According to HSEsol, ordered GeSe0.8S0.2 (C2/m, #12) has an average volume per atom of 21.0 Å3/atom.

Measurements on Sr3Sn2O7 (Cmcm) find a volume of 14.12 Å³/atom (diffraction). At the r2SCAN level, Sr3Sn2O7 (Cmcm, #63) shows an average volume per atom of 14.2 Å3/atom.

At the r2SCAN level, Sc2Zr5O13 (R3, #146) shows an average volume per atom of 11.5 Å3/atom.

At the r2SCAN level, SrHfAsN (P4/nmm) shows an average volume per atom of 22.1 Å3/atom.

At the HSE06+D3 level, ZnAlPSe (R3m) shows an average volume per atom of 20.9 Å3/atom.

According to HSE06, BaB5C2N2H3 (Cm, #8) has an average volume per atom of 10.2 Å3/atom.

As measured, SiC (R3m) has a volume of 10.33 Å³/atom (diffraction). According to HSEsol, SiC (P6_3, #173) has an average volume per atom of 10.3 Å3/atom.

At the r2SCAN level, Zr4BN (Imma) shows an average volume per atom of 17.6 Å3/atom.

According to HSE06, GaAl2BO6 (Pnma) has an average volume per atom of 8.5 Å3/atom.

At the optB86b-vdW level, RbNaAgSeCl (Cmc2_1, #36) shows an average volume per atom of 27.6 Å3/atom.

At the r²SCAN+rVV10 level, In3BiTe (P2_1/m, #11) shows an average volume per atom of 31.9 Å3/atom.

At the r2SCAN level, tetragonal double perovskite Ba2YTaO6 shows an average volume per atom of 15.1 Å3/atom.

In the lab, AgInTe2 (I-42d) shows a volume of 33.02 Å³/atom (diffraction). At the HSE06+D3 level, chalcopyrite AgInTe2 shows an average volume per atom of 32.3 Å3/atom.

According to r2SCAN, MnN (I4/mmm, #139) has an average volume per atom of 11.1 Å3/atom.

At the r2SCAN level, RbKSn2O3 (R-3m, #166) shows an average volume per atom of 22.3 Å3/atom.

At the r²SCAN+rVV10 level, Pt2HfS4 (C2/m) shows an average volume per atom of 21.7 Å3/atom.

At the r²SCAN+rVV10 level, GeSi2O6 (C2, #5) shows an average volume per atom of 12.5 Å3/atom.

At the r2SCAN level, W2Ir7Tl (I4/mmm) shows an average volume per atom of 16.4 Å3/atom.

At the HSE06 level, Be2SiC2 (P4_2/nmc, #137) shows an average volume per atom of 8.1 Å3/atom.

At the r2SCAN level, Cr3Mn13Si6 (P4mm, #99) shows an average volume per atom of 12.7 Å3/atom.

At the r2SCAN level, KSrSc4Au6Ge6 (P3, #143) shows an average volume per atom of 20.6 Å3/atom.

At the r2SCAN level, SrAlSi (P-6m2, #187) shows an average volume per atom of 24.9 Å3/atom.

According to HSE06, PtHf3Ti12O32 (C2, #5) has an average volume per atom of 10.6 Å3/atom.

At the r²SCAN+rVV10 level, InNb3O8 (P-1, #2) shows an average volume per atom of 15.4 Å3/atom.